Simulation summary

Compound, Symmetry, Case, Method, Remark, Result, expt.
vaterite LuBO₃, "C2/c, monoclinic", "neutral lutetium vacancy defect, Lu-rich conditions", r2SCAN meta-GGA, -, formation energy E_f 14.12 eV, -
tetragonal Ag₁₅ZnGeP₁₅N₃₂, "I-4, tetragonal", -, r²SCANh, -, computed bandgap 3.03 eV, -
trigonal Ni₃In₂Sb, "P-3m1, trigonal", -, r2SCAN meta-GGA, -, E_form -0.19 eV atom⁻¹, -
YbIrGa, Pnma, -, r2SCAN meta-GGA, -, E_form -0.83 eV atom⁻¹, -
NaSr9V6O25, P3, -, r²SCAN+U, the magnetic order is undecided, net spin moment 0.02 μB per atom, -
rhombohedral CaHf₂N₂, "R-3m, rhombohedral", "neutral nitrogen vacancy defect, N-rich conditions", r2SCAN meta-GGA, -, formation energy E_f 4.32 eV, -
monoclinic CsAlTaSi₂N₅, "Cm, monoclinic", -, r2SCAN meta-GGA, -, computed bandgap 0.00 eV, -
tetragonal Ag₂AuTaTe₄, "P-42m, tetragonal", -, r²SCAN+rVV10, -, E_form -0.21 eV atom⁻¹, -
Lu2Si2O7, P43212, -, DD-r²SCANH with spin-orbit coupling, -, computed bandgap 8.71 eV, "Lu2Si2O7 (C2/m): optical gap 7.15 eV (10 K, exciton peak in synchrotron VUV luminescence excitation)"
tetragonal Hf₃GeSi₂O₁₂, "I4₁/a, tetragonal", -, r2SCAN meta-GGA, -, E_form -3.19 eV atom⁻¹, -
monoclinic Y₃NiPd, "P2/m, monoclinic", interstitial hydrogen atom, r2SCAN meta-GGA, -, single-atom hydrogen binding energy in the host 1.02 eV; relaxation volume Ω_rel of an interstitial hydrogen atom 1.2 Å³; Δμ_tot of the cell upon incorporation of a single H atom -0.36 μB, -
ZnO, Pm-3n, -, r2SCAN meta-GGA, -, incompressibility 120 GPa, "ZnO (wurtzite, P63mc): bulk modulus 139 GPa (low-temperature limit)"